| crystal | space group | case | experiment | theory | volume [Å³ per atom] |
|---|---|---|---|---|---|
| SrPbSn2O6 | R3 | -1.6% uniaxial strain along [0001] | - | DFT (r2SCAN) | 15.0 |
| tetragonal Pb2Mg2Sr | I4/mmm, no. 139 | - | - | DFT-PBEsol | 30.0 |
| trigonal PtTe2 | P-3m1, no. 164 | - | volume 24.43 Å³/atom (diffraction) | DFT-PBEsol | 24.2 |
| monoclinic TlNa2KBr2Cl2 | P2/m, no. 10 | - | - | DFT (r2SCAN) | 29.2 |
| tetragonal AlZnY4 | P4/mmm, no. 123 | - | - | DFT-PBEsol | 25.6 |
| monoclinic Ge2Te2SSe | Cm, no. 8 | - | - | HSE06+D3(BJ) | 29.7 |
| tetragonal AuSc2Hf | P4/mmm, no. 123 | - | - | HISS | 21.7 |
| Zn3Cd2S2Te3 | Cm | - | - | PBEsol+D3 | 26.1 |
| trigonal ZnCd2Te3 | P3m1, no. 156 | (0001) biaxial strain, ε = -0.5% | - | DFT (r2SCAN) | 32.8 |
| orthorhombic CuNaSe | Cmcm, no. 63 | under 4 GPa | CuNaSe (P4/nmm) at ambient pressure: volume 19.11 Å³/atom (diffraction) | DFT (r2SCAN) | 19.2 |
| rhombohedral SnInCu | R-3m, no. 166 | - | - | DFT-PBEsol | 21.0 |
| MoPt3Cu2 | P4/mmm | - | - | EAM (force field) | 13.8 |
| monoclinic In4As2NP | Cm, no. 8 | - | - | N12 | 23.7 |
| Ag2CuTaTe4 | P-42m | - | - | DFT (LDA) | 27.6 |
| hexagonal AlCu2La | P63/mmc, no. 194 | - | - | hybrid DFT (HSE06) | 20.2 |
| monoclinic Sn3Si5GeC3 | Cm, no. 8 | (001) biaxial strain, ε = -3% | - | DFT (r2SCAN) | 17.4 |